First-principles data

According to HSE06, CuMg₃Zn₂ in Cmmm, no. 65 (on the lattice of Mg3Au2Cu) (remark: without LO-TO splitting) has a highest phonon wavenumber at q = 0 (without LO–TO splitting) of 266 cm^-1. At the r2SCAN level, cubic perovskite F₃KMg shows a lattice thermal conductivity at room temperature, averaged over x, y and z of 7.155 W m-1 K-1 and a mean κ_lat of the monoisotopic crystal at room temperature of 7.220 W m-1 K-1. When F3KMg (Pm-3m) is measured, the thermal conductivity is 10 W/(m K) (295 K).